First-principles data

compound  symmetry  system  functional  remark  result  measured
cubic O8Ti3Zn2  -  -  HSE  -  optical permittivity ε_opt 4.48; refraction index 2.12; birefringence δ 0.000; optical reflectivity at photon energies below Eg 0.128; αe 18.8 Å³ per formula unit  -
Ba3MgO9Sb2  #164  300 K  r²SCAN  -  3rd-order/2nd-order force ratio in percent for thermal displacements with classical statistics 15; 100 × τ_4ph⁻¹/τ_total⁻¹ for heat-carrying modes 5; off-diagonal contribution to lattice thermal conductivity in percent 7  -
B2NbNi  #62  -  r²SCAN  without LO-TO splitting  top zone-centre optical mode 738 cm^-1  -
FeLaO4Sr  #107  -  r²SCAN+U and HSE06  -  static relative permittivity 37.3  -
D019 Ni3Sn  -  -  PBEsol with spin–orbit coupling  -  resistivity ρ at 300 K 11.0 μΩ cm  resistivity 6.5 μΩ cm (single crystal, 300 K, resistivity with current along c)
CuNb2O6  #2  -  r²SCAN  -  single-axis rms displacement u_rms (Cu, 0 K) 0.044 Å; single-axis rms displacement u_rms (Nb, 0 K) 0.032 Å; single-axis rms displacement u_rms (O, 0 K) 0.057 Å  -
S3Ti  #11  300 K  r²SCAN+rVV10  -  upper cut-off frequency enclosing 50% of the integrated spectral thermal conductivity κ(ω) 70 cm^-1; upper cut-off frequency enclosing 90% of the integrated spectral thermal conductivity κ(ω) 161 cm^-1  -
Al4CdSSb4  #160  300 K  r²SCAN+rVV10  -  upper cut-off frequency enclosing 50% of the integrated spectral thermal conductivity κ(ω) 52 cm^-1; upper cut-off frequency enclosing 90% of the integrated spectral thermal conductivity κ(ω) 92 cm^-1  -
Ba2BiPZn  #11  -  r²SCAN and r²SCAN+rVV10  -  wavenumber of the highest-lying longitudinal polar phonon 368 cm^-1  -
wurtz-kesterite Li2Se4SnZn  -  -  r²SCAN  -  44 component of the elastic stiffness tensor in Voigt notation 17.3 GPa; 55 component of the elastic stiffness tensor in Voigt notation 15.8 GPa; 66 component of the elastic stiffness tensor in Voigt notation 13.2 GPa; 15 component of the elastic stiffness tensor in Voigt notation -0.1 GPa; 25 component of the elastic stiffness tensor in Voigt notation -0.1 GPa; 35 component of the elastic stiffness tensor in Voigt notation 0.4 GPa  -
GeMnSr  #129  -  r²SCAN+rVV10  -  root-mean-square displacement of strontium along the c axis at 298 K 0.099 Å; rms thermal displacement of Sr atoms normal to the c axis at 298 K 0.093 Å; root-mean-square displacement of manganese along the c axis at 298 K 0.091 Å; rms thermal displacement of Mn atoms normal to the c axis at 298 K 0.094 Å; root-mean-square displacement of germanium along the c axis at 298 K 0.099 Å; rms thermal displacement of Ge atoms normal to the c axis at 298 K 0.084 Å  -
LuNaS2  #166  600 K  r²SCAN  -  lattice thermal conductivity 2.1 W m⁻¹ K⁻¹; lattice thermal conductivity κl in the absence of isotopic disorder 2.1 W m⁻¹ K⁻¹; lattice thermal conductivity at a grain size of 100 nm 1.7 W m⁻¹ K⁻¹; thermal diffusivity α (lattice only) 1.1 mm²/s; heat capacity at constant volume (Cv) 1.88 MJ/(m³ K); heat-capacity-weighted relative anharmonic linewidth (% of phonon frequency) 4.6  -
Fe3H22Mg4Yb4  #215  electrons as charge carriers  r²SCAN with spin–orbit coupling  The undoped crystal's own electrons and holes change the coefficient by 10 μV/K or more up to 10²¹ per cm³ at 300 K, up to 10²¹ at 600 K and up to 10²¹ at 900 K, and the second set's often at heavier doping and lower temperature too. Those values hang on the gap, and on giving electrons and holes the same relaxation time. r2SCAN can close a real gap. HSE06 gives these bands a gap of 1.35 eV  Seebeck coefficient at 900 K and a carrier concentration of 1e+18 cm⁻³ -104 μV/K; Seebeck coefficient at 900 K and a carrier concentration of 1e+19 cm⁻³ -104 μV/K; Seebeck coefficient at 900 K and a carrier concentration of 1e+20 cm⁻³ -103 μV/K; Seebeck coefficient at 900 K and a carrier concentration of 1e+21 cm⁻³ -97 μV/K  -
CdCs2O6Se2  #166  300 K  r²SCAN  -  3rd-order/2nd-order force ratio in percent for thermal displacements with classical statistics 18; 100 × τ_4ph⁻¹/τ_total⁻¹ for heat-carrying modes 16; off-diagonal contribution to lattice thermal conductivity in percent 16  -
B2H10In2N2O18P4  #2  -  r²SCAN  -  electron Fröhlich coupling constant 2.51; Eb (electron polaron) 192 meV; electron polaron effective mass 1.0 mₑ; Fröhlich coupling constant α for holes 8.39; mean energy of the longitudinal polar phonons 74 meV  -
MgNd2O6Ru  #14  -  r²SCAN  -  Nd-projected mean phonon frequency 130 cm^-1; Mg-projected mean phonon frequency 347 cm^-1; Ru-projected mean phonon frequency 260 cm^-1; O-projected mean phonon frequency 407 cm^-1  -
Bi2Ge3Te6  R3m  at 600 K  r²SCAN+rVV10  metallic, and in good metals electrons carry most of the heat; the lattice part leaves out scattering by electrons, so may be too high  lattice thermal conductivity κL in the a direction 0.92 W m⁻¹ K⁻¹; κ_lat (b axis) 0.92 W m⁻¹ K⁻¹  -
NiMn4O8  C2/m  at 600 K  r²SCAN+U  -  lattice thermal conductivity κL in the a direction 3.0 W m⁻¹ K⁻¹; κ_lat (b axis) 12 W m⁻¹ K⁻¹; κ_lat (c axis) 4.2 W m⁻¹ K⁻¹  -
Sr7W4O19  C2/m  -  HSE  -  optical permittivity ε_opt 4.03; refraction index 2.01; birefringence δ 0.073; optical reflectivity at photon energies below Eg 0.112; αe 47.6 Å³ per formula unit  -
crawfordite (CNa3O7PSr)  -  -  r²SCAN  -  highest longitudinal piezoelectric constant e 0.46 C/m2; absolute value of the hydrostatic piezoelectric charge coefficient 3.1 pC/N; largest longitudinal piezoelectric voltage constant 150 mV m/N; maximum effective transverse piezoelectric coefficient e31,f 0.80 C/m2  -
BaFSe  #12  -  r²SCAN+rVV10  -  formation energy from the elements -2.95 eV/atom  -
La5B4N9  Pbcm  at 600 K  r²SCAN  -  lattice thermal conductivity κL in the a direction 1.1 W m⁻¹ K⁻¹; κ_lat (b axis) 1.2 W m⁻¹ K⁻¹; κ_lat (c axis) 1.3 W m⁻¹ K⁻¹  -
CN2Zn  #122  electrons as charge carriers  HSE06 with spin–orbit coupling  -  Seebeck coefficient at 600 K and a carrier concentration of 1e+18 cm⁻³ -552 μV/K; Seebeck coefficient at 600 K and a carrier concentration of 1e+19 cm⁻³ -355 μV/K; Seebeck coefficient at 600 K and a carrier concentration of 1e+20 cm⁻³ -170 μV/K; Seebeck coefficient at 600 K and a carrier concentration of 1e+21 cm⁻³ -53 μV/K  -
olivine-type I4Li2Zn  -  -  r²SCAN+rVV10 and r²SCAN  -  frequency of the strongest IR mode 176 cm^-1; highest infrared intensity among the vibrational modes 347 km/mol; combined IR intensity of all vibrational modes 1756 km/mol; wavenumber of the highest-lying longitudinal polar phonon 281 cm^-1  -
CaNbO4  #2  -  r²SCAN  -  Raman shift of the strongest line 852 cm^-1; area fraction of the most intense Raman line in per cent 27; scattering efficiency of the most intense Raman band 310 ×10⁻⁹ per cm per sr; total Raman scattering efficiency 1100 ×10⁻⁹ per cm per sr; mean ε∞ 3.76  -
Ca5P8  #12  600 K  r²SCAN  -  frequency ω at which the normalized cumulative κL of 100 nm grains reaches 50% 85 cm^-1; frequency ω at which the normalized cumulative κL of 100 nm grains reaches 90% 198 cm^-1  -
wolframite-type MgMoO4  P2/c  O 1s core level, reference: IrO2, in space group 136  r²SCAN  -  BE relative to the VBM 527.98 eV; core-electron binding energy shift (ΔCEBE) -2.02 eV; initial-state contribution to the core-level shift -3.29 eV; final-state relaxation component of ΔBE 1.27 eV  -
double perovskite Ca2O6OsSc  -  -  r²SCAN  -  formation energy from the elements -2.79 eV/atom  -
Ca3O7Sn2  #36  electrons as charge carriers  HSE06 with spin–orbit coupling  -  Seebeck coefficient at 600 K and a carrier concentration of 1e+18 cm⁻³ -476 μV/K; Seebeck coefficient at 600 K and a carrier concentration of 1e+19 cm⁻³ -281 μV/K; Seebeck coefficient at 600 K and a carrier concentration of 1e+20 cm⁻³ -112 μV/K  -
BaMg5Sb4  #164  -  HSE06 with spin–orbit coupling  -  600 K thermoelectric power (TEP) without doping -169 μV/K; 900 K thermoelectric power (TEP) without doping -184 μV/K  -
Ca3N3Nb  #63  300 K  r²SCAN  -  3rd-order/2nd-order force ratio in percent for thermal displacements with classical statistics 15; 100 × τ_4ph⁻¹/τ_total⁻¹ for heat-carrying modes 10; off-diagonal contribution to lattice thermal conductivity in percent 5  -
FeLiO4P  #63  -  r²SCAN+U and HSE06  -  optical permittivity ε_opt 2.97; lattice contribution to the permittivity ε_latt 5.91; refraction index 1.72; birefringence δ 0.026; optical reflectivity at photon energies below Eg 0.071; αe 6.72 Å³ per formula unit  FeLiO4P (triphylite, Pnma): refractive index 1.7 (at 589 nm, middle principal value), size of the birefringence 0.008